According to r2SCAN+rVV10, KRbSiSeS₂ (space group No. 12) has a mean atomic volume of 29.1 Å³ per atom.

According to r2SCAN+rVV10, C₂H₉NO₆P₂ (space group No. 2) has a mean atomic volume of 8.7 Å³ per atom. As measured, C2H9NO6P2 (P-1) has a volume of 9.01 Å³/atom (296 K, diffraction).

According to DFT-r2SCAN, Ti2Co2Pt2ZnAl (space group P-4m2) has a mean atomic volume of 13.8 Å³ per atom.

According to DFT-r2SCAN, ZnCo₆Hf₅ (space group No. 71) has a mean atomic volume of 15.1 Å³ per atom.